DFT results

formula; space group; case; method; remark; result; lab value
orthorhombic Hf3Rh6Zn2Ga; Immm, No. 71; at 15 GPa; PBEsol; -; wavenumber of the lowest-lying optical phonon at the Brillouin zone centre (negative if imaginary) 88.73 cm^-1; -
zinc-blende ZnO; -; +1.5% uniaxial strain along [001]; PBEsol; -; "wavenumber of the lowest-lying optical phonon at the Brillouin zone centre (negative if imaginary) 380.9 cm^-1; directionally averaged lattice thermal conductivity κL at room temperature 50.98 W/m·K; lattice thermal conductivity perpendicular to the c axis at room temperature 50.23 W/m·K; phonon thermal conductivity along the c-axis at room temperature 52.46 W/m·K; directionally averaged lattice thermal conductivity at room temperature without isotope scattering 57.06 W/m·K"; "unstrained ZnO (P63mc): thermal conductivity = 42 W/(m K) (in the basal plane, 295 K, time-domain thermoreflectance), thermal conductivity = 54 W/(m K) (single crystal, along c, 300 K); unstrained ZnO (wurtzite, P63mc): thermal conductivity = 0.54 W/(cm K) (300 K)"
Ga2S2Se; Imm2; -; PBEsol; -; "wavenumber of the lowest-lying optical phonon at the Brillouin zone centre (negative if imaginary) 41.59 cm^-1; directionally averaged lattice thermal conductivity κL at room temperature 8.176 W/m·K; directionally averaged lattice thermal conductivity at room temperature without isotope scattering 8.412 W/m·K"; -
Sr2Ag6AlGa3; P-6m2; -; r²SCAN; -; wavenumber of the lowest-lying optical phonon at the Brillouin zone centre (negative if imaginary) 57.45 cm^-1; -
rhombohedral ordered InSe0.75S0.25; R3m, No. 160; -1% uniaxial strain along [11-20]; HSE06+D3(BJ); -; wavenumber of the lowest-lying optical phonon at the Brillouin zone centre (negative if imaginary) 22.15 cm^-1; -
TaVAl2; P4/mmm; -; MACE-MPA-0 (machine-learned potential); -; wavenumber of the lowest-lying optical phonon at the Brillouin zone centre (negative if imaginary) 109.4 cm^-1; -
Y2IrNiB2N2; P-4m2; -; PBEsol; -; "wavenumber of the lowest-lying optical phonon at the Brillouin zone centre (negative if imaginary) 122.1 cm^-1; ρab (phonon-limited, 300 K) 26.12 μΩ cm; phonon contribution to the c-axis resistivity at room temperature 18.29 μΩ cm; λep 0.493; average distance an electron travels between collisions at room temperature 7.390 nm"; -
rhombohedral ordered CdS0.25Se0.25Te0.5; R3m, No. 160; +1% biaxial strain in the (0001) plane, other dimensions held; HSE06; -; wavenumber of the lowest-lying optical phonon at the Brillouin zone centre (negative if imaginary) 26.82 cm^-1; -
monoclinic Rb2SnCd2Te4; C2/m, No. 12; on the lattice of Rb2SnZn2Te4; PET-OMAD-S (machine-learned potential); -; wavenumber of the lowest-lying optical phonon at the Brillouin zone centre (negative if imaginary) 37.59 cm^-1; -
Mg2PtPd; Cmmm; -; PET-MAD-S 1.6 (machine-learned potential); -; wavenumber of the lowest-lying optical phonon at the Brillouin zone centre (negative if imaginary) 61.44 cm^-1; -
orthorhombic Ru5Ga; Cmmm, No. 65; -; PBEsol; -; wavenumber of the lowest-lying optical phonon at the Brillouin zone centre (negative if imaginary) 67.20 cm^-1; -
trigonal ordered Cd0.5Zn0.5Se0.25Te0.75; P3m1, No. 156; -; PET-OMat-S (machine-learned potential); -; "wavenumber of the lowest-lying optical phonon at the Brillouin zone centre (negative if imaginary) 25.82 cm^-1; directionally averaged lattice thermal conductivity κL at room temperature 1.666 W/m·K; lattice thermal conductivity perpendicular to the c axis at room temperature 1.668 W/m·K; phonon thermal conductivity along the c-axis at room temperature 1.663 W/m·K; directionally averaged lattice thermal conductivity at room temperature without isotope scattering 1.681 W/m·K"; -
mohite (Cu2SnS3); -; -; PBEsol; -; wavenumber of the lowest-lying optical phonon at the Brillouin zone centre (negative if imaginary) 55.26 cm^-1; -
tetragonal LiN3; I4/mcm, No. 140; -; PBEsol; doubtful: two programs disagree under PBEsol; wavenumber of the lowest-lying optical phonon at the Brillouin zone centre (negative if imaginary) -109.2 cm^-1; -
rhombohedral Sc2Zn3Ge; R-3m, No. 166; -; HISS; -; wavenumber of the lowest-lying optical phonon at the Brillouin zone centre (negative if imaginary) 87.17 cm^-1; -
tetragonal La2AsS; P4/mmm, No. 123; -; HSE06; -; wavenumber of the lowest-lying optical phonon at the Brillouin zone centre (negative if imaginary) 85.33 cm^-1; -
orthorhombic Ti2VMoN2; Imm2, No. 44; -3% uniaxial strain along [001]; PBEsol; -; wavenumber of the lowest-lying optical phonon at the Brillouin zone centre (negative if imaginary) 171.4 cm^-1; -
trigonal MgZnInSn; P3m1, No. 156; -; PBEsol; -; "wavenumber of the lowest-lying optical phonon at the Brillouin zone centre (negative if imaginary) 74.54 cm^-1; ρab (phonon-limited, 300 K) 28.33 μΩ cm; phonon contribution to the c-axis resistivity at room temperature 18.35 μΩ cm; λep 0.939; average distance an electron travels between collisions at room temperature 5.161 nm"; -
monoclinic CaP2O6; C2/m, No. 12; -; PBEsol; -; "wavenumber of the lowest-lying optical phonon at the Brillouin zone centre (negative if imaginary) -434.2 cm^-1; mean high-frequency relative permittivity 2.796; n_avg (long-wavelength limit, mean over directions) 1.672"; CaP2O6 (tetragonal): refractive index = 1.588 (anisotropic crystal)
monoclinic Ag2CO3; -; +1.5% biaxial strain in the (010) plane, other dimensions held; HSE06; -; wavenumber of the lowest-lying optical phonon at the Brillouin zone centre (negative if imaginary) 13.37 cm^-1; -
rhombohedral Hf3SeS5; R3, No. 146; -; r2SCAN+D3(BJ); -; wavenumber of the lowest-lying optical phonon at the Brillouin zone centre (negative if imaginary) 57.55 cm^-1; -
hexagonal diamond Si; -; -; PBEsol; -; "wavenumber of the lowest-lying optical phonon at the Brillouin zone centre (negative if imaginary) 93.74 cm^-1; directionally averaged lattice thermal conductivity κL at room temperature 102.0 W/m·K; lattice thermal conductivity perpendicular to the c axis at room temperature 105.2 W/m·K; phonon thermal conductivity along the c-axis at room temperature 95.53 W/m·K; directionally averaged lattice thermal conductivity at room temperature without isotope scattering 106.9 W/m·K"; "Si (Fd-3m): thermal conductivity = 1.45 W/(cm K) (n-type); Si (diamond, Fd-3m): thermal conductivity = 1.5 W/(cm K), thermal conductivity = 1.57 W/(cm K), or 157 W/(m K)"
trigonal ordered W0.25Mo0.75S0.25Se1.75; P3m1, No. 156; -; GFN1-xTB (tight binding); doubtful: it relaxed to a cell whose proportions differ from the given one's by over 8%; wavenumber of the lowest-lying optical phonon at the Brillouin zone centre (negative if imaginary) 12.16 cm^-1; -
Pt5Cd; C2/m; on the lattice of Pt5Zn; r²SCAN; -; wavenumber of the lowest-lying optical phonon at the Brillouin zone centre (negative if imaginary) 92.26 cm^-1; -
SnB2TiSe6; R-3; -; r²SCAN; -; wavenumber of the lowest-lying optical phonon at the Brillouin zone centre (negative if imaginary) 32.90 cm^-1; -
rhombohedral HgSiF6; R-3, No. 148; -; vdW-DF2; -; wavenumber of the lowest-lying optical phonon at the Brillouin zone centre (negative if imaginary) 106.4 cm^-1; -
rhombohedral ordered Hg0.75Zn0.25S; R3m, No. 160; -; SevenNet-0 (machine-learned potential); -; wavenumber of the lowest-lying optical phonon at the Brillouin zone centre (negative if imaginary) 20.45 cm^-1; -
SiGe3O8; P-4; +1.2% biaxial strain in the (001) plane; r²SCAN; -; wavenumber of the lowest-lying optical phonon at the Brillouin zone centre (negative if imaginary) 40.27 cm^-1; -
tetragonal TiRh2Zn; P4/mmm, No. 123; -; PET-MAD-S 1.6 (machine-learned potential); -; wavenumber of the lowest-lying optical phonon at the Brillouin zone centre (negative if imaginary) 126.3 cm^-1; -
orthorhombic CaSn2O5; Cmcm, No. 63; -; r²SCAN; -; wavenumber of the lowest-lying optical phonon at the Brillouin zone centre (negative if imaginary) 76.70 cm^-1; -
β-Bi2Ti4O11; -; -; HSE06; -; wavenumber of the lowest-lying optical phonon at the Brillouin zone centre (negative if imaginary) -62.39 cm^-1; -
KIF2; P63/mmc; -3% biaxial strain in the (10-10) plane; PBEsol; -; wavenumber of the lowest-lying optical phonon at the Brillouin zone centre (negative if imaginary) -34.90 cm^-1; -